Within PBE, calcium subnitride (Ca2N) (space group R-3m) is found to have an average volume per atom of 24.1 A^3/atom. In the lab, Ca2N (R-3m) shows a volume of 24.02 Å³/atom (298 K, diffraction).